DFT results

HSE06 gives mercury(II) tungstate in I4_1/a, #88 a calculated band gap E_g of 3.45 eV. optB88-vdW predicts that β-NaFeO2-type zinc germanium nitride (uniaxial [100] strain of +2.25%, laterally clamped) has a calculated band gap E_g of 1.79 eV. In the lab, unstrained ZnGeN2 (Pna21) shows a band gap of 3.2 eV (powder, diffuse reflectance at room temperature). BLYP gives Co5Fe in Cmmm, #65 (using the Cu5Fe cell parameters) a calculated band gap E_g of 0.00 eV. r2SCAN+rVV10 gives Sn2PbS3 in I4/mmm, #139 (using the Sn2HgS3 cell parameters) a calculated band gap E_g of 0.00 eV.